Simulation summary

DFT (LDA) predicts that rhombohedral GaAlB3N5 (R3m) (pressure: 5 GPa) has a cell volume per atom of 7.5 Å³ per atom.
hybrid DFT (HSE06) gives orthorhombic titanium(II) telluride (Pnma) a cell volume per atom of 21.2 Å³ per atom. In experiments on TiTe (P63/mmc), the volume is 20.34 Å³/atom (diffraction).
DFT-PBEsol predicts that trigonal LiTlGeF6 (P312) has a cell volume per atom of 15.5 Å³ per atom.
DFT (r2SCAN) gives beta-SrCN2 (R-3m) a cell volume per atom of 17.2 Å³ per atom. In experiments on it, the volume is 17.12 Å³/atom (293 K, diffraction).
AM05 predicts that rhombohedral ordered Mg0.75Cd0.25Ge2 (R-3m) has a cell volume per atom of 21.2 Å³ per atom.
DFT (r2SCAN) gives hexagonal intermetallic SrIr5 (P6/mmm) a cell volume per atom of 17.8 Å³ per atom.
DFT (r2SCAN) gives MnGa4 (Im-3m) (+2% biaxial strain in the (001) plane) a cell volume per atom of 17.8 Å³ per atom.
DFT (r2SCAN) gives GaAlN2 (P4/nmm) (at 5 GPa) a cell volume per atom of 8.7 Å³ per atom.
DFT-PBEsol predicts that hexagonal ordered Sn0.5Ge0.5 (P6_3mc) (-0.5% uniaxial strain parallel to [0001]) has a cell volume per atom of 28.5 Å³ per atom.
vdW-DF-cx gives orthorhombic intermetallic V3Ag (Cmmm) a cell volume per atom of 14.1 Å³ per atom.
DFT (LDA) predicts that 1T-palladium diselenide has a cell volume per atom of 18.7 Å³ per atom. In experiments on PdSe2 (Pbca), the volume is 21.20 Å³/atom (diffraction).
PET-OMat-S (machine-learned potential) gives KNa2MgH5 (Immm) a cell volume per atom of 14.2 Å³ per atom.
PET-OMAD-S (machine-learned potential) gives thortveitite-type cadmium pyrovanadate a cell volume per atom of 14.0 Å³ per atom. Experimentally, Cd2V2O7 (P-1) has a volume of 12.79 Å³/atom (296 K, diffraction).
DFT-PBEsol gives monoclinic ordered Ba0.25Sr0.5Ca0.25Te (P2/m) a cell volume per atom of 36.4 Å³ per atom.
DFT-PBEsol predicts that PtPdSn (C2/m) has a cell volume per atom of 16.7 Å³ per atom.
PET-OMAD-S (machine-learned potential) gives tetragonal gallium(II) oxide (I4/mmm) a cell volume per atom of 13.8 Å³ per atom.